{"compound": "Y5Ge3", "space_group": "Fmmm", "system": "As substituting for Ge (9-fold site), 1 in 12", "method": "r2SCAN", "lattice constant a [Å]": 11.03, "lattice parameter b [Å]": 10.99, "c-axis lattice parameter [Å]": 13.28, "average bond length at the dopant site (9 nearest neighbors) [Å]": 3.024, "relative variation of the volume per atom [%]": -0.159}
{"compound": "Sc2Te3 (scandium(III) telluride)", "space_group": "Fddd", "observed": "a = 8.222, b = 11.629, c = 24.608 Å (298 K, diffraction, on the paper's own axes); Sc2Te3 (hexagonal): density 5.29 g/cm³ (298 K)", "method": "HSE06", "lattice constant a [Å]": 8.305, "lattice parameter b [Å]": 11.71, "c-axis lattice parameter [Å]": 24.78, "ρ_calc [g/cm3]": 5.213, "⟨dNN⟩ [Å]": 2.902, "closest atom–atom distance [Å]": 2.898}
{"compound": "CaAg2Ge2", "space_group": "I4/mmm", "observed": "a = 4.33, c = 10.93 Å (ThCr2Si2 type)", "method": "r2SCAN", "lattice constant a [Å]": 4.317, "c-axis lattice parameter [Å]": 10.93}
{"compound": "Bi2Ge2Te5", "space_group": "R3m", "method": "r2SCAN+rVV10", "lattice constant a [Å]": 4.262, "c-axis lattice parameter [Å]": 54.34}
{"compound": "Al4CoRhRu2", "space_group": "R3m", "method": "r2SCAN", "lattice constant a [Å]": 4.165, "c-axis lattice parameter [Å]": 20.43}
{"compound": "CoFe3Mn", "space_group": "Imm2", "method": "PBEsol", "remark": "doubtful", "lattice constant a [Å]": 2.412, "lattice parameter b [Å]": 3.485, "c-axis lattice parameter [Å]": 12.09, "ρ_calc [g/cm3]": 9.191, "⟨dNN⟩ [Å]": 2.409, "closest atom–atom distance [Å]": 2.403}
{"compound": "AlCuIn4Se8", "space_group": "P-42m", "system": "point defect Sb_Se (next to 1 Cu and 2 In), 1 in every 16 substituted", "method": "r2SCAN", "lattice constant a [Å]": 5.859, "c-axis lattice parameter [Å]": 11.40, "average bond length at the dopant site (3 nearest neighbors) [Å]": 2.705, "relative variation of the volume per atom [%]": 1.573}
{"compound": "Ti2CrRh", "space_group": "P4/mmm", "method": "r2SCAN", "lattice constant a [Å]": 3.024, "c-axis lattice parameter [Å]": 6.167}
{"compound": "N2STh2", "space_group": "P-3m1", "observed": "a = 4.008, c = 6.92 Å (Ce2O2S type, X-ray diffraction)", "method": "r2SCAN", "lattice constant a [Å]": 4.017, "c-axis lattice parameter [Å]": 6.953}
{"compound": "ordered CdSe0.25Te0.75", "space_group": "Pc", "system": "point defect S_Te (site 2 of 3), 1 in every 12 substituted", "method": "r2SCAN", "lattice constant a [Å]": 7.817, "lattice parameter b [Å]": 9.104, "c-axis lattice parameter [Å]": 7.818, "average bond length at the dopant site (4 nearest neighbors) [Å]": 2.590, "relative variation of the volume per atom [%]": -1.997}
{"compound": "InMg5", "space_group": "C2/m", "system": "point defect Zn_Mg (site 3 of 3), 1 in every 45 substituted", "method": "r2SCAN", "lattice constant a [Å]": 13.22, "lattice parameter b [Å]": 4.482, "c-axis lattice parameter [Å]": 4.500, "average bond length at the dopant site (12 nearest neighbors) [Å]": 3.106, "relative variation of the volume per atom [%]": -0.807}
{"compound": "Ir5Sn7", "space_group": "I4mm", "system": "point defect Ru_Ir (9-fold site), 1 in every 15 substituted", "method": "r2SCAN", "lattice constant a [Å]": 8.579, "c-axis lattice parameter [Å]": 6.489, "average bond length at the dopant site (9 nearest neighbors) [Å]": 2.742, "relative variation of the volume per atom [%]": -0.177}
{"compound": "ordered CdSe0.75Te0.25", "space_group": "R3m", "method": "r2SCAN", "lattice constant a [Å]": 4.413, "c-axis lattice parameter [Å]": 43.22}
{"compound": "ordered Hf0.8Ti0.2S2", "space_group": "P-3m1", "system": "point defect Sb_Ti, 1 in every 4 substituted", "method": "r2SCAN+D3(BJ)", "lattice constant a [Å]": 3.611, "c-axis lattice parameter [Å]": 29.20, "average bond length at the dopant site (6 nearest neighbors) [Å]": 2.561, "relative variation of the volume per atom [%]": 1.078}
{"compound": "ScPdAu4", "space_group": "C2/m", "method": "r2SCAN", "lattice constant a [Å]": 5.079, "lattice parameter b [Å]": 8.717, "c-axis lattice parameter [Å]": 5.051, "ρ_calc [g/cm3]": 15.07, "⟨dNN⟩ [Å]": 2.822, "lattice angle β of the conventional cell [°]": 112.3}
{"compound": "rhombohedral lithium niobate", "space_group": "R3c", "system": "point defect K_Nb, 12.5% K-doped", "method": "r2SCAN", "lattice constant a [Å]": 5.209, "c-axis lattice parameter [Å]": 14.03, "average bond length at the dopant site (6 nearest neighbors) [Å]": 2.495, "relative variation of the volume per atom [%]": 3.896}
{"compound": "BaCuLaO4", "space_group": "I4mm", "method": "r2SCAN", "lattice constant a [Å]": 3.901, "c-axis lattice parameter [Å]": 12.90}
{"compound": "BeTe (beryllium telluride)", "space_group": "F-43m", "system": "point defect Ru_Be, 1 in every 27 substituted", "method": "r2SCAN", "lattice constant a [Å]": 5.674, "average bond length at the dopant site (4 nearest neighbors) [Å]": 2.587, "relative variation of the volume per atom [%]": 0.803}
{"compound": "Ru3Si2Ta", "space_group": "P4/mmm", "method": "r2SCAN", "lattice constant a [Å]": 2.918, "c-axis lattice parameter [Å]": 9.459, "ρ_calc [g/cm3]": 11.14, "⟨dNN⟩ [Å]": 2.539, "closest atom–atom distance [Å]": 2.477}
{"compound": "W2B (ditungsten boride)", "space_group": "I4/mcm", "system": "point defect Fe_W, 25% Fe-doped", "method": "r2SCAN", "lattice constant a [Å]": 5.487, "c-axis lattice parameter [Å]": 4.624, "average bond length at the dopant site (15 nearest neighbors) [Å]": 2.709, "relative variation of the volume per atom [%]": -5.400}
{"compound": "Bi3Te2S", "space_group": "P-3m1", "system": "W substituting for Bi (next to 3 S), 16.7% W", "method": "r2SCAN+rVV10", "lattice constant a [Å]": 4.212, "c-axis lattice parameter [Å]": 23.89, "average bond length at the dopant site (3 nearest neighbors) [Å]": 2.601, "relative variation of the volume per atom [%]": -4.980}
{"compound": "Sb2Sr2Zn", "space_group": "Cmc21", "method": "r2SCAN", "lattice constant a [Å]": 4.653, "lattice parameter b [Å]": 17.50, "c-axis lattice parameter [Å]": 7.946, "ρ_calc [g/cm3]": 4.969, "⟨dNN⟩ [Å]": 2.990, "closest atom–atom distance [Å]": 2.750}
{"compound": "ScTe2", "space_group": "C2/m", "method": "r2SCAN", "lattice constant a [Å]": 7.171, "lattice parameter b [Å]": 13.84, "c-axis lattice parameter [Å]": 4.004}
{"compound": "CdS", "space_group": "Pmmn", "observed": "CdS (greenockite, P63mc): density 4.8 g/cm³ (specific gravity of mineral)", "method": "HSE06", "lattice constant a [Å]": 4.199, "lattice parameter b [Å]": 12.87, "c-axis lattice parameter [Å]": 6.195, "ρ_calc [g/cm3]": 4.299, "⟨dNN⟩ [Å]": 2.533, "closest atom–atom distance [Å]": 2.521}